Computed values

alpha-SnO [P4/nmm]
functional: r²SCAN+rVV10
mean atomic volume: 17 Å³/atom
experiment: volume = 18.13 Å³/atom (296 K, diffraction)